{"compound": "Ba2YTaO6", "space_group": "Fm-3m", "method": "HSE06", "theoretical least direct gap [eV]": 4.98, "theoretical band gap with spin-orbit coupling [eV]": 4.92, "theoretical least direct gap with spin-orbit coupling [eV]": 4.92, "measured": "band gap 4.6 eV (powder, diffuse reflectance)"}
{"compound": "Y3CoSn2", "space_group": "Pnma, no. 62", "method": "r2SCAN", "site moments (Co) [μB]": 1.46}
{"compound": "Fe5Al3", "space_group": "Im-3m, no. 229", "method": "r2SCAN", "colour CIELAB (L*)": 75, "colour CIELAB (a*)": 2, "colour CIELAB (b*)": 4, "colour CIELAB (C*)": 4}
{"compound": "ordered BaPd2As1.5P0.5", "space_group": "P-4m2, no. 115", "method": "r2SCAN", "mean Bader basin volume (Ba) [Å³]": 24.1, "mean Bader basin volume (Pd) [Å³]": 19.4, "mean Bader basin volume (As) [Å³]": 21.0, "mean Bader basin volume (P) [Å³]": 19.1}